Computed values

Compound & Space group & System & Method & Remark & Result & observed \\
\hline
skutterudite IrAs₃ & - & - & r2SCAN0 & - & formation energy per atom -0.65 eV/atom & - \\
AlTi₄N₃ MAX phase & - & - & HSE06 & - & lattice parameter a 2.964 Å; unit-cell edge length c 23.280 Å & a = 2.99, c = 23.38 Å (hexagonal, 298 K) \\
LuCo₃ & R-3m, No. 166 & - & vdW-DF-cx & - & lattice parameter a 4.851 Å; unit-cell edge length c 23.777 Å & a = 4.955, c = 24.101 Å (PuNi3 type, X-ray diffraction) \\
perovskite KNiF₃ & - & - & HSE06+D3 & - & calculated minimum direct band gap 6.23 eV & band gap 6.2 eV (cubic perovskite, approximate value) \\
NiPS₃ & C2/m, No. 12 & - & MS2 & in its own antiferromagnetic order & net magnetic moment μ 0.00 μB per atom & - \\
gamma-Si3N4 & Fd-3m & - & vdW-DF-cx & - & mean atomic volume 8.4 A^3/atom & Si3N4 (P63/m): volume 10.39 Å³/atom (200 K, diffraction) \\
AlB2-type ZrB₂ & - & - & optB88-vdW & - & isotropic shear modulus 223 GPa; E_iso 509 GPa; Poisson's ratio (polycrystalline average) 0.141; C11 547 GPa; C12 61.1 GPa; C13 124 GPa & shear modulus 220 GPa (ceramic, >95% dense), Young's modulus 450 GPa (ceramic), Poisson's ratio 0.11 (polycrystal), C11 567.8 GPa (single crystal, 300 K), C12 56.9 GPa (single crystal, 300 K), C13 120.5 GPa (single crystal, 300 K) \\
Ba5In4Te4S7 & Imm2 & on the r2SCAN+rVV10 structure & G0W0@r2SCAN & - & calculated bandgap 2.57 eV & band gap 2.13 eV (optical absorption edge) \\
C15 HfV2 & Fd-3m & - & SCAN & - & longitudinal sound velocity 3.99 km s⁻¹; transverse sound speed cT 1.74 km s⁻¹; Debye temp. 230 K & Debye temperature 190 K (calorimetric, low-temperature specific heat) \\
Bi2Mo2O9 & P21/c & - & PBE0 & - & lattice parameter a 11.951 Å; lattice parameter b 10.870 Å; unit-cell edge length c 16.962 Å; ∠(a, c) 134.64 deg & - \\
antifluorite Mg₂Pb & - & - & r2SCANh & - & Debye temp. 280 K & Debye temperature 275 K (from elastic constants, from measured elastic constants) \\
rocksalt AgBr & - & - & r2SCAN & - & cohesive energy per atom 2.55 eV/atom & cohesive energy 2.55 eV per atom \\
wurtz-stannite Cu₂MgSiS₄ & - & at the r2SCAN geometry & HSE06 with spin-orbit coupling & - & calculated minimum direct band gap 3.07 eV & band gap 3.2 eV (orthorhombic) \\
almandine (Fe₃Al₂Si₃O₁₂) & - & - & B3LYP & - & calculated bandgap 3.74 eV & - \\
Cs₃As & P6₃cm, No. 185 & - & AM05 & - & lattice parameter a 10.870 Å; unit-cell edge length c 11.249 Å & a = 10.783, c = 11.147 Å (293 K, diffraction) \\
stephanite (Ag₅SbS₄) & - & - & r2SCAN+rVV10 & - & mean atomic volume 20.6 A^3/atom & volume 21.06 Å³/atom (diffraction) \\
HoN & Fm-3m & - & r2SCAN+rVV10 & - & mean atomic volume 14.1 A^3/atom & volume 14.47 Å³/atom (diffraction) \\
CaMn2O4 & Pbcm & - & PBE & in its own antiferromagnetic order & net magnetic moment μ 0.00 μB per atom & - \\
layered perovskite Nd₂Ti₂O₇ & - & - & r2SCAN+D3 & - & ε(0) 35.7 & static permittivity 36.5 (ceramic, at 9.1 GHz) \\
Heusler Ru₂MnSi & - & - & BEEF-vdW & - & mean atomic volume 13.0 A^3/atom & - \\
fluorite-type CoSi2 & Fm-3m & - & r2SCANh & - & Debye temp. 570 K & Debye temperature 520 K (calorimetric, low-temperature specific heat) \\
2D layered perovskite Cs₃Sb₂I₉ & - & - & BLYP & - & formation energy per atom -0.93 eV/atom & - \\
delta-AlO(OH) & Pmn2₁, No. 31 & - & AM05 & - & lattice parameter a 2.842 Å; lattice parameter b 4.198 Å; unit-cell edge length c 4.714 Å & a = 2.832, b = 4.224, c = 4.713 Å (diffraction, on the paper's own axes) \\
kyawthuite (BiSbO₄) & C2/c, No. 15 & - & r2SCAN, corrected for spin-orbit coupling & - & formation energy per atom -1.43 eV/atom & - \\
ScAg₂ & I4/mmm, No. 139 & - & RPBE & - & mean atomic volume 19.8 A^3/atom & - \\
tetragonal BiOCl & - & - & HSEsol & - & highest zone-centre mode frequency (LO/TO splitting included) 562 cm^-1 & - \\
otavite (CdCO₃) & - & - & LAK & - & calculated bandgap 3.37 eV & - \\
titanite-type CaSi₂O₅ & - & - & BEEF-vdW & - & formation energy per atom -2.85 eV/atom & CaSi2O5 (P-1): formation enthalpy -2483 kJ/mol (by high-temperature oxide melt calorimetry) \\
brucite Mg(OH)₂ & P-3m1, No. 164 & - & BLYP & - & C33 16.8 GPa; C44 11.5 GPa; C66 49.7 GPa & C33 46.3 GPa (brucite, trigonal, single crystal, 300 K, Brillouin scattering), C44 21.7 GPa (brucite, trigonal, single crystal, 300 K, Brillouin scattering) \\
c-BP & - & - & revPBE+D3 & - & highest zone-centre mode frequency (LO/TO splitting included) 845 cm^-1; LO phonon frequency at Γ 845 cm^-1 & zone-centre LO phonon 831 cm⁻¹ (sphalerite) \\
LaCuOTe & P4/nmm, No. 129 & - & revTPSS & - & lattice parameter a 4.160 Å; unit-cell edge length c 9.174 Å & a = 4.181, c = 9.342 Å (Rietveld refinement of powder diffraction) \\
Y₂C electride & - & - & r2SCAN0 & - & formation energy per atom -0.42 eV/atom & - \\